Simulation summary

Formula  Symmetry  System  Method  Volume [Å³/atom]  lab value
TaNbN₂  Fdd2, #43  -  DFT (PBEsol)  11  -
TiZrO₄  R-3m, #166  under 5 GPa  rigid-ion Morse (force field)  10  -
NbMoSe₄  P-6m2, #187  -  PBE+D3(BJ)  20  -
Hg₄S₂TeSe  P-4m2, #115  (110) in-plane biaxial strain of +3.6%  CHGNet 0.3.0 (machine-learned potential)  30  -
MnAu₂  I4/mmm, #139  -  SevenNet-0 (machine-learned potential)  17  -
Cd₃ZnO₄  P-1, #2  Cm-ordered  DFT (PBE)  13  -
PbSnSTe  Pmm2  +0.5% biaxial strain in the (001) plane  DFT (r2SCAN)  31  -
rock salt columbium carbide  Fm-3m, #225  -  DFT (r2SCAN)  11  volume = 11.16 Å³/atom (diffraction)
Al₅As₄Sb  Cm, #8  -  GFN1-xTB (tight binding)  22  -
Ga₇N₂P₃As₂  Imm2, #44  -  GFN1-xTB (tight binding)  20  -
ZnSO4  Pnma  -  DFT (PBEsol)  11  volume = 11.48 Å³/atom (diffraction)
TaSiC₂  P3m1, #156  +1.5% axial strain in the [0001] direction  DFT (PBE)  13  -